According to HSE06@PBE, rock-salt CaTe (Fm-3m) (+2% uniaxial strain along [001], other dimensions held) has a theoretical smallest direct gap of 3.559 eV.

At the WC level, Lu2CdS4 thiospinel shows a theoretical smallest direct gap of 0.994 eV. When it is measured, the band gap is 2.5 eV (powder, 300 K, optical).

At the HSE06 level, LuScO3 (P3m1) shows a theoretical smallest direct gap of 5.671 eV.

At the HSE06 level, MgCdS2 (I-42d) shows a theoretical smallest direct gap of 3.311 eV.

At the PBE level, Ge5Si7 (Cm) (+1% (001) biaxial strain) shows a theoretical smallest direct gap of 0.641 eV.

According to PBE+rVV10L, YSc2AlN4 (Cm) (biaxially strained by +2% in the (001) plane, cell otherwise fixed) has a theoretical smallest direct gap of 1.146 eV.

According to PBE0, TiSi2O6 (C222) has a theoretical smallest direct gap of 6.667 eV.

At the PBEsol level, GaP (R-3m) shows a theoretical smallest direct gap of 1.106 eV. In experiments on GaP (F-43m), the smallest direct gap is 2.9 eV (0 K).

According to HSE06@PBE, SrAgSeH (P4/nmm) (constrained to the SrAgSeF lattice) has a theoretical smallest direct gap of 1.998 eV.

At the HSE06@PBE level, AlIn3N4 (Cm) shows a theoretical smallest direct gap of 1.347 eV.

According to HSE06, Zn4S3O (P3m1) (-1% (0001) biaxial strain) has a theoretical smallest direct gap of 1.923 eV.

At the PBE0 level, α-MgH2 shows a theoretical smallest direct gap of 6.451 eV.

At the B3LYP level, Cd4S3Se (P3m1) shows a theoretical smallest direct gap of 1.882 eV.

According to WC, LiAgGeS3 (P21) has a theoretical smallest direct gap of 1.497 eV.

At the r2SCAN0 level, KAuO2 (Cmcm) shows a theoretical smallest direct gap of 4.720 eV.

According to PBE0@PBE, Pb4S2SeTe (Pm) (+2.25% (100) biaxial strain) has a theoretical smallest direct gap of 1.492 eV.

At the PBE level, InGa3O6 (Cm) shows a theoretical smallest direct gap of 1.394 eV. As measured, In0.5Ga1.5O3 (alloy, monoclinic beta-Ga2O3 type (dominant), C2/m) has a band gap of 4.55 eV (film).

At the r²SCAN level, MgCdZnO3 (P21) (biaxially strained by +3% in the (001) plane, cell otherwise fixed) shows a theoretical smallest direct gap of 1.366 eV.

At the LDA level, TlScO2 (R-3m) shows a theoretical smallest direct gap of 1.069 eV.

According to PBEsol, AgSbS2 (R3m) has a theoretical smallest direct gap of 0.980 eV. In experiments on AgSbS2 (miargyrite, monoclinic, Cc), the band gap is 1.72 eV (powder, diffuse reflectance spectroscopy).

According to PBE, CdHg4Te5 (I-4m2) (-1.5% (100) biaxial strain) (remark: doubtful: the gap is so narrow that the bands may be crossed or inverted) has a theoretical smallest direct gap of 0.021 eV. As measured, unstrained Hg0.8Cd0.2Te (alloy, F-43m) has a band gap of 0.16 eV (298 K, optical absorption).

At the HSE06@PBE level, RbBiO2 (R-3m) shows a theoretical smallest direct gap of 2.742 eV.

According to HSEsol, Pb3Cd3S2Se4 (P4mm) has a theoretical smallest direct gap of 1.185 eV.

At the HSE06 level, Sc2O3 (Pna21) shows a theoretical smallest direct gap of 6.038 eV. When Sc2O3 (bixbyite, Ia-3) is measured, the band gap is 6.3 eV.